Simulation summary

| crystal | space group | system | expt. | functional | remark | result |
|---|---|---|---|---|---|---|
| Tl2CuAuO2 | F222, orthorhombic | (001) surface | - | r2SCAN+U | - | surface energy 0.23 J/m² |
| LiBaMnBi3 | P4/nmm, tetragonal | - | - | r2SCAN+rVV10 | - | energy of formation -0.57 eV per atom |
| TiNbO3N | P21/c | gap: HSE06, wavelength: 248, period: 100, width: 30, height: 150 | - | Meep, on r2SCAN with the gap of HSE06 | - | wire-grid extinction ratio at 248 nm 36.4 dB; wire-grid transmittance at 248 nm 36 % |
| GaAlF6 | R-3 | temperature: 300 | - | r2SCAN | - | lattice thermal conductivity in its best direction at 300 K by the Boltzmann equation in r2SCAN 15.60 W/(m K); mean lattice thermal conductivity with one isotope of each element at 300 K by the Boltzmann equation in r2SCAN 12.63 W/(m K); share of the heat-carrying phonons' scattering that is by four-phonon collisions at 300 K by the Boltzmann equation in r2SCAN 6.3 %; free path beyond which half of the heat is carried at 300 K by the Boltzmann equation in r2SCAN 24.6 nm; lattice thermal conductivity along a at 300 K by the Boltzmann equation in r2SCAN 11.09 W/(m K); lattice thermal conductivity along b at 300 K by the Boltzmann equation in r2SCAN 11.09 W/(m K) |
| Mg4InGa3Sb4Se4 | Pm, monoclinic | - | - | HSE06 | - | calculated least direct gap 1.03 eV |
| α-TeO2 | - | - | - | r2SCAN | with a line 79% as strong at 116 cm⁻¹ | strongest Raman line above 50 cm⁻¹ 642 cm⁻¹ |
| ThRuAsO | P4/nmm, tetragonal | - | - | r2SCAN | - | energy of formation -2.10 eV per atom |
| Cs2OTe2 | Cc, monoclinic | - | - | r2SCAN+rVV10 | - | energy of formation -1.09 eV per atom |
| L12 CoNi3 | - | - | CoNi3 (alloy, Fm-3m): ordered moment 1.9 μB (for Co, neutron diffuse scattering), saturation moment per atom 0.9625 μB (magnetic induction) | r2SCAN | - | largest atomic moment 2.08 μB; magnetisation 1.14 T; size of the spin polarisation at Fermi level 80 %; lead of parallel spins over the best other order 70 meV per magnetic atom |
| SnSb2Te4 | R3m, rhombohedral | - | - | r2SCAN+rVV10 | - | net moment 0.00 μB per atom |
| VMo2 | P-3m1, trigonal | (02-21) surface | - | r2SCAN | - | surface energy 3.29 J/m² |
| 9R-BaRuO3 | - | (20-25) surface | - | r2SCAN | - | surface energy 0.99 J/m² |